Computed values

rhombohedral MoTa2Si5C8 [R3m] by PET-OMAD-S (machine-learned potential) => energy of formation 0.05 eV/atom
YAgPb [P63/mmc] by HSE12s+SOC => lowest optical phonon at the zone centre (negative if imaginary) -80.17 cm⁻¹
cubic Zn4AuEr [F-43m] by PBEsol => density 10.53 g/cm³, mean distance to the nearest neighbour 2.736 Å, lattice constant a 7.335 Å, mean distance from the Zn site to its 6 nearest neighbours 2.593 Å
rhombohedral ScKC2O6 [R-3], in the unit cell of KTlC2O6 by HSE06 => calculated band gap 5.82 eV
monoclinic In4PtNi3Sr4 [Pm] by r²SCAN => density of states within about 0.4 eV of the Fermi level 0.607 states/eV per atom
Mg2ScN [R-3m] by BEEF-vdW => elastic constant C44 16.60 GPa, Poisson's ratio (Hill average) 0.304, longitudinal speed of sound in a polycrystal 6.226 km/s, transverse speed of sound in a polycrystal 3.301 km/s, elastic Debye temperature 421.2 K
triclinic C5H4N2O3S2 [P-1], under 1 GPa by HSE06+D3 => calculated band gap 3.11 eV
trigonal ordered Mg2SnS0.5Te2.5 [P3m1] by PBEsol => lowest optical phonon at the zone centre (negative if imaginary) 35.12 cm⁻¹
NaScAg2Cl6 [R3], at 1.5 GPa by DD-r2SCANH => calculated band gap 5.70 eV
V2MoSi [Ama2] by PBEsol (remark: doubtful: two programs disagree under PBEsol) => refractive index at 589 nm 4.348, extinction coefficient at 589 nm 4.015
spinel Mg2GeO4, under 10 GPa by r2SCAN+D3(BJ) => hole mass (harmonic mean over directions) 0.949 m_e
KIn3I4 [Cmmm] by r2SCAN-L (remark: doubtful) => hole mass (harmonic mean over directions) 0.302 m_e
tetragonal Fe2YGe2 [I4/mmm] by r2SCAN+rVV10 => volume 16.5 Å³/atom
BaYAg4 [F-43m] by MS2 (remark: doubtful: it includes the strain energy of another functional's geometry) => energy of formation -0.08 eV/atom
Ag5Cu3 [P2/m] by rMGGAC (remark: doubtful: the run may have ended in a false, metastable or unconverged electronic or spin state) => density of states within about 0.2 eV of the Fermi level 0.303 states/eV per atom
orthorhombic Zn2SrO3 [Immm] by MGGAC => calculated band gap 2.07 eV
tetragonal NiLaO3 [P4/mbm] by r2SCAN+rVV10 => net moment 0.20 μB/atom
orthorhombic FeCaSi2 [Cmcm], under 7.5 GPa by mTASK => density of states within about 0.2 eV of the Fermi level 0.408 states/eV per atom, largest spin moment on one atom 2.172 μB
tetragonal Au2Rh2Ca4CN [I4/mmm], in the unit cell of Sr4Rh2Au2CN by PBEsol => density of states within about 0.2 eV of the Fermi level 0.307 states/eV per atom, shear modulus (Hill average) 29.19 GPa, Young's modulus (Hill average) 72.56 GPa, elastic constant C11 65.48 GPa, elastic constant C12 13.96 GPa, elastic constant C13 16.79 GPa
tetragonal PbNb2Ti [P42/mmc] by HISS => calculated band gap 0.00 eV
rhombohedral Ti3Si4C7 [R3m], +1.6% equibiaxial strain in (0001) by r²SCAN => lattice constant a 3.216 Å, lattice constant c 55.27 Å, density 3.421 g/cm³, mean distance to the nearest neighbour 1.935 Å, shortest distance from C to its first shell of neighbours 1.883 Å, longest distance from C to its first shell of neighbours 2.083 Å
tetragonal Al2IrCoBe8 [P-4m2], uniaxial strain ∥ [100]: -0.5% by PBEsol (remark: doubtful) => hole mass (harmonic mean over directions) 0.316 m_e
monoclinic C10H12N2 [P21/c], under 2 GPa by r2SCAN+rVV10 => hole mass (harmonic mean over directions) 1.441 m_e
tetragonal PbInCo2Ir2Hf2 [P-4m2] by PBEsol => net moment 0.37 μB/atom
tetragonal FeMoV6 [P4/mmm], +1.6% equibiaxial strain in (001) by PET-OMat-S (machine-learned potential) => volume 13.5 Å³/atom
cubic Au3SbO4 [P-43n] by vdW-DF3-opt2 => density of states within about 0.4 eV of the Fermi level 0.534 states/eV per atom
tetragonal NbO [P4/nmm] by SevenNet-0 (machine-learned potential) => volume 11.4 Å³/atom; vs measured: NbO (Pm-3m): volume 12.44 Å³/atom (diffraction)
Mg2TaN3 [C2/c], +1.5% uniaxial strain along [010], other dimensions held by r²SCAN => hole mass (harmonic mean over directions) 0.609 m_e, energy relative to the unstrained cell 1.616 meV/atom, uniaxial stress, positive in tension 3.086 GPa
chalcopyrite CdGeAs2 by SCAN0 => calculated band gap 1.29 eV; vs measured: band gap 0.53 eV (chalcopyrite, 298 K)
rhombohedral Sb4S3 [R-3m], -1.5% equibiaxial strain in (0001) by r2SCAN+D3(BJ) => strain normal to the (0001) plane 2.692 %
tetragonal Cr2V5Hf [I4/mmm] by HSE06 => energy of formation 0.49 eV/atom
orthorhombic ZrSeTe [Immm], under 4.5 GPa by HISS => density of states within about 0.2 eV of the Fermi level 0.547 states/eV per atom